Calculated properties

r²SCAN gives LiInO2 in R-3m an ε_∞ (r2SCAN) of 3.79.
r²SCAN gives orthorhombic S2 Si1 in Pmna, no. 53 an ε_∞ (r2SCAN) of 4.06.
r²SCAN gives tetragonal In(HCO2)2(OH) in I-42d, no. 122 an ε_∞ (r2SCAN) of 2.61.
r²SCAN predicts that monoclinic Cl2 Nb1 O1 in C2/m, no. 12 has an ε_∞ (r2SCAN) of 5.16.
r²SCAN predicts that cubic Hf1 O1 S1 in P213, no. 198 has an ε_∞ (r2SCAN) of 6.56.
r²SCAN predicts that cubic Cl3 I1 Rb4 in Im-3m, no. 229 has an ε_∞ (r2SCAN) of 2.69.
r²SCAN gives double perovskite Sr2AlNbO6 an ε_∞ (r2SCAN) of 4.24.
r²SCAN predicts that cubic perovskite RbMgF3 in Pm-3m, no. 221 has an ε_∞ (r2SCAN) of 2.14.
r²SCAN predicts that pyrochlore La2Hf2O7 in Fd-3m has an ε_∞ (r2SCAN) of 4.31.
r²SCAN gives monoclinic Ba1 S7 W2 in C2, no. 5 an ε_∞ (r2SCAN) of 4.41.
r²SCAN gives rhombohedral Ga2 O4 Zn1 in R3m, no. 160 an ε_∞ (r2SCAN) of 3.90. Measurements on Ga2 O4 Zn1 (Fd-3m) find an electronic permittivity of 3.78 (single crystal, infrared ellipsometry).
r²SCAN predicts that rhombohedral Li1 Na1 O4 Sc2 in R-3m, no. 166 has an ε_∞ (r2SCAN) of 3.69.
r²SCAN gives monoclinic As1 Cu1 O4 in C2/c, no. 15 an ε_∞ (r2SCAN) of 5.02.
r²SCAN gives low-temperature monoclinic BiPO4 an ε_∞ (r2SCAN) of 4.18.
r²SCAN predicts that Pb2ZnTeO6 in R-3 has an ε_∞ (r2SCAN) of 5.48.
r²SCAN predicts that K4Ti2(PO4)F9 in P21/c has an ε_∞ (r2SCAN) of 2.37.
r²SCAN predicts that monoclinic Cl4 N3 Na5 in C2/m, no. 12 has an ε_∞ (r2SCAN) of 2.36.
r²SCAN gives tetragonal Cu1 I1 Kr1 in P4/nmm, no. 129 an ε_∞ (r2SCAN) of 3.37.
r²SCAN gives AlOBr in Pmmn an ε_∞ (r2SCAN) of 3.32.
r²SCAN gives orthorhombic Bi2SiO5 in Cmc21, no. 36 an ε_∞ (r2SCAN) of 4.55.
r²SCAN predicts that trigonal H2 O3 Si2 in P321, no. 150 has an ε_∞ (r2SCAN) of 2.18.
r²SCAN predicts that monoclinic I2 O4 Pb5 in C2/m, no. 12 has an ε_∞ (r2SCAN) of 6.16.
r²SCAN predicts that B2 RbCl has an ε_∞ (r2SCAN) of 2.58. When RbCl (Fm-3m) is measured, the electronic permittivity is 2.18 (square of refractive index).
r²SCAN predicts that Zr(HPO3)2 in P-3 has an ε_∞ (r2SCAN) of 3.03.